DFT results

According to PET-OMat-S (machine-learned potential), Pb2HfTiO6 [R3m] has a V/N of 13.6 Å³/atom.
According to DFT-r2SCAN, orthorhombic NbZr3C2Ge2 [Cmm2] has a V/N of 20.3 Å³/atom.
At the SevenNet-l3i5+D3(BJ) (machine-learned potential) level, orthorhombic bismuth tantalate (BiTaO4) [Cmc2_1] (-0.75% uniaxial deformation along [100]) shows a V/N of 13.9 Å³/atom. In experiments on unstrained BiTaO4 (Pnna), the volume is 13.72 Å³/atom (diffraction).
At the DFT-PBEsol level, trigonal Pb2MgS2Se [P3m1] (using the Pb2CdS2Se cell parameters) shows a softest optical mode frequency at q = 0 (negative if unstable) of 46.13 cm^-1.